Simulation summary

We ran r2SCAN+D3(BJ) on C5H3I2N (Fmm2) and found that its volume per atom is 16.1 Å3/atom. As measured, C5H3I2N (Fmm2) has a volume of 16.30 Å³/atom (148 K, diffraction).

When ordered InP0.25Sb0.75 (I-42m) is calculated with PET-OMAD-S (machine-learned potential), the B0 is 47 GPa.

We ran r2SCAN on Fe2MnNi (Fm-3m) and found that its density of electronic states g(E) within roughly 0.2 eV on either side of the Fermi level is 0.827 states/eV per atom, its average Fermi velocity is 3.006 10⁵ m/s, its spin polarization near EF is -58.85 % and its largest local magnetic moment (spin contribution) is 3.228 μB.

When CsPo (Fm-3m) is calculated with r2SCAN, the enthalpy of formation is -0.44 eV per atom.

When Cu4CoAl5 (P4/mmm) (on the lattice of Ir4CoAl5) is calculated with PBEsol+DMFT, the calculated band-gap energy is 0.00 eV.

We ran rev-vdW-DF2 on 4Hc-TaSe2 and found that its density of electronic states g(E) within roughly 0.4 eV on either side of the Fermi level is 0.678 states/eV per atom.

When ordered In0.625Ga0.25Al0.125N (P3m1) ([1-100], [11-20] shear strain component = +3.38%) is calculated with HSE06, the calculated minimum vertical band gap is 1.200 eV, the E_strained − E_unstrained is 3.576 meV/atom and the shearing stress (τ) is 2.450 GPa.

When ordered Hf0.5Zr0.5N (P-6m2) is calculated with GW (G0W0@PBE) (remark: doubtful), the average Fermi velocity is 6.287 10⁵ m/s.